{"formula": "(011) NbVN₃ surface", "sg": "Cmcm", "xc": "DFT (r2SCAN)", "electron work function [eV]": 4.94}
{"formula": "Sc₃MgCu₈", "sg": "P3m1", "xc": "DFT (r2SCAN)", "ρ [g cm⁻³]": 6.36, "energy relative to competing phases [meV/atom]": 8, "E_coh per atom [eV/atom]": 3.97, "DOS at the Fermi level [per eV per atom]": 0.56}
{"formula": "Cu₂HgSiTe₃Se", "sg": "Cm", "xc": "r2SCAN+rVV10", "bulk modulus K [GPa]": 59}
{"formula": "In₂Se₂S", "sg": "I4₁/amd", "xc": "r2SCAN+rVV10", "heat of formation [eV/atom]": -0.69}
{"formula": "AgNb₂Se₄", "sg": "Cmcm", "xc": "DFT (r2SCAN)", "remark": "the magnetic order is undecided", "maximum magnetic moment on an individual atom [μ_B]": 0.35, "saturation magnetization [T]": 0.00, "energy advantage of parallel spin alignment over the best alternative arrangement [meV per magnetic atom]": -22}
{"formula": "CaY₂HfSe₆", "sg": "C2/m", "xc": "r2SCAN+rVV10", "theoretical energy gap [eV]": 1.58}
{"formula": "Li₂Ni₂InO₅", "sg": "C2/m", "xc": "DFT (r2SCAN)", "maximum magnetic moment on an individual atom [μ_B]": 1.33, "saturation magnetization [T]": 0.37, "magnitude of the spin polarisation P at the Fermi energy [%]": 100, "energy advantage of parallel spin alignment over the best alternative arrangement [meV per magnetic atom]": 4}
{"formula": "Ba₂Ca(BO₃)₂", "sg": "C2/m", "xc": "DFT (r2SCAN)", "bulk modulus K [GPa]": 86}
{"formula": "Pd₃Au₇", "sg": "C2/m", "xc": "DFT (r2SCAN)", "net magnetization [μ_B/atom]": 0.00}
{"formula": "TlB₃O₅ (thallium triborate)", "sg": "C2/c", "xc": "DFT (r2SCAN)", "heat of formation [eV/atom]": -2.34}
{"formula": "HgIn₄As₄Se", "sg": "R3m", "xc": "the study of doping limits (r2SCAN+rVV10, against HSE06's band edges)", "n-type Fermi-level limit below E_C [eV]": -0.64, "p-type doping limit above the VBM [eV]": 0.71}
{"formula": "MgGaCrO₄", "sg": "Imma", "xc": "hybrid DFT (HSE06)", "theoretical lowest direct bandgap [eV]": 4.94}
{"formula": "(0001) LaAlSi₂S₆ surface", "sg": "R3", "xc": "DFT (r2SCAN)", "surface energy γ [J/m^2]": 0.03}
{"formula": "LaBiSe", "sg": "P4/nmm", "case": "(101) surface", "xc": "r2SCAN+rVV10", "surface energy γ [J/m^2]": 0.72}
{"formula": "BaSrBi6", "sg": "Fm-3m", "xc": "r2SCAN+rVV10", "ρ [g cm⁻³]": 9.42, "energy relative to competing phases [meV/atom]": 48, "E_coh per atom [eV/atom]": 2.94, "DOS at the Fermi level [per eV per atom]": 0.50}
{"formula": "Cu2CdGeSeS3", "sg": "Cm", "xc": "hybrid DFT (HSE06)", "heat of formation [eV/atom]": -0.52}
{"formula": "LiAg₂SbS₄", "sg": "I4̄", "xc": "r2SCAN+rVV10", "ρ [g cm⁻³]": 4.29, "energy relative to competing phases [meV/atom]": 23, "E_coh per atom [eV/atom]": 3.30}
{"formula": "Ti₃Nb₂N₆", "sg": "Cmmm", "xc": "DFT (r2SCAN)", "G [GPa]": 178, "Young's modulus of elasticity [GPa]": 441}
{"formula": "PdS₂ (palladium disulfide)", "sg": "P1̄", "xc": "r2SCAN+rVV10", "cell volume per atom [Å³/atom]": 19.6, "experiment": "PdS2 (Pbca): volume = 18.99 Å³/atom (diffraction)"}
{"formula": "(021) MnFe₂B surface", "sg": "Pnma", "xc": "DFT (r2SCAN)", "electron work function [eV]": 4.28}
{"formula": "Cr₂Mo₃O₁₂ (chromium molybdate)", "sg": "C2/c", "xc": "DFT (r2SCAN)", "theoretical lowest direct bandgap [eV]": 2.47}
{"formula": "SrAl₂Ge₂O₈", "sg": "P3̄", "xc": "hybrid DFT (HSE06)", "heat of formation [eV/atom]": -2.56}
{"formula": "TlGa₅(OH)₆F₁₂", "sg": "P1̄", "xc": "DFT (r2SCAN)", "ρ [g cm⁻³]": 4.83, "energy relative to competing phases [meV/atom]": 33, "E_coh per atom [eV/atom]": 4.02}
{"formula": "NaYBr4", "sg": "P2/c", "xc": "an estimate of Ce³⁺'s light (r2SCAN+U ΔSCF and a learned potential's force constants)", "Ce(III) luminescence Stokes shift (est.) [eV]": 0.12, "predicted full width at half maximum of each of the two Ce³⁺ emission sub-bands at 300 K [meV]": 135}
{"formula": "MoReIr₂", "sg": "Cmcm", "xc": "DFT (r2SCAN)", "ρ [g cm⁻³]": 19.10, "energy relative to competing phases [meV/atom]": -34, "E_coh per atom [eV/atom]": 7.22, "DOS at the Fermi level [per eV per atom]": 0.47}
{"formula": "NiZnAs", "sg": "P4̄3m", "xc": "DFT (r2SCAN)", "G [GPa]": 49, "Young's modulus of elasticity [GPa]": 130}
{"formula": "Tl₃VO₄ (thallium(I) orthovanadate)", "sg": "I4̄2m", "xc": "DFT (r2SCAN)", "heat of formation [eV/atom]": -1.59}
{"formula": "SnTe₂ (tin ditelluride)", "sg": "P3̄m1", "xc": "rev-vdW-DF2", "net magnetization [μ_B/atom]": 0.00}
{"formula": "Ti4Os5Ge", "sg": "R-3m", "xc": "DFT (r2SCAN)", "cell volume per atom [Å³/atom]": 14.4}
{"formula": "calcium ferrite-type magnesium aluminate", "xc": "DFT (r2SCAN)", "elongation of the equilibrium crystal shape": 1.1, "Wulff shape flatness": 1.27, "percentage area of the main crystallographic form in the equilibrium habit [%]": 36, "surface energy weighted by Wulff facet area fractions [J/m^2]": 1.52, "formation energy E_f of 5 nm NPs [eV/atom]": -3.056, "sphericity (Wulff construction)": 0.90, "experiment": "MgAl2O4 (spinel, Fd-3m): mean surface energy = 1.8 J/m² (surface enthalpy, derived indirectly, oxide melt solution calorimetry)"}
{"formula": "Zn₇Al₂₂O₄₀", "sg": "C2", "xc": "DFT (r2SCAN)", "ρ [g cm⁻³]": 4.31, "energy relative to competing phases [meV/atom]": 27, "E_coh per atom [eV/atom]": 5.93}
{"formula": "Cs₂Cd₂Te₂S", "sg": "C2/m", "xc": "hybrid DFT (HSE06)", "theoretical lowest direct bandgap [eV]": 2.51, "theoretical band gap including spin-orbit coupling [eV]": 2.33}